Computed values

[PBEsol] Co5GeSi4 [P4/m]: compression modulus = 199 GPa
[SG4] wolfram (W) [Pm-3n]: volume = 16.0 A^3/atom; vs experimental value: volume 16.42 Å³/atom (diffraction)
[HSE06] Nb2AsP [Pc], neutral Nb vacancy (next to 4 As and 2 P), 32-atom cell, from the pure elements (remark: doubtful: it includes the strain energy of another functional's geometry): formation enthalpy = 4.49 eV
[r2SCAN] AgCu3Zn4 [R-3m]: computed band gap = 0.00 eV